Calculated properties

PBEsol run on Pd2In3 (P-3m1), -1% uniaxial strain along [11-20] finished: lowest Γ-point phonon frequency excluding acoustic modes (imaginary reported as negative) = 91.62 cm-1
MACE-MPA-0 (machine-learned potential) run on BaSi2 (P4332), (111)-plane biaxial strain: -1% finished: cell volume per atom = 25.0 Å3/atom [experimental value: unstrained BaSi2 (P-3m1): volume = 25.20 Å³/atom (diffraction)]
rigid-ion Morse (force field) run on SnSiO4 (Cmmm), (001)-plane biaxial strain: -3% finished: strain-induced change in total energy = 29.37 meV per atom, average in-plane normal stress (+ tensile, − compressive) = -16.06 GPa
r²SCAN run on Nb2CuCS2 (P3m1), at a pressure of 10 GPa (remark: without LO-TO splitting) finished: ω_max(Γ) = 661 cm-1
PBEsol run on KYTe2 (P-3m1) finished: elastic-constant Debye temperature T_D = 198.0 K
HSE06 run on L12 FePt3, under uniaxial strain of +1.5% in the [110] direction (remark: not the ground state) finished: net spin moment = 1.33 μB/atom [experimental value: unstrained FePt3 (disordered fcc, Fm-3m): saturation moment per atom = 1 μB (disordered by cold working, low temperature)]
r²SCAN run on BaAlCuAs2 (I-4m2) finished: formation energy = -0.83 eV atom⁻¹
MACE-MPA-0 (machine-learned potential) run on Ru5Pt (P-6m2) finished: lowest Γ-point phonon frequency excluding acoustic modes (imaginary reported as negative) = 68.75 cm-1
optB88-vdW run on Cs2PoI6 (I4/m) finished: formation energy = -1.26 eV atom⁻¹
SCAN+rVV10 run on Hf2ZrCN (R3m) finished: calculated bandgap = 0.00 eV
HLE17 run on Rb3K3TeS2Se3 (R3), -0.75% uniaxial strain along [1-100] finished: calculated E_g (direct) = 1.685 eV
HSE06 run on VMo4 (R-3m) finished: lowest Γ-point phonon frequency excluding acoustic modes (imaginary reported as negative) = 220.4 cm-1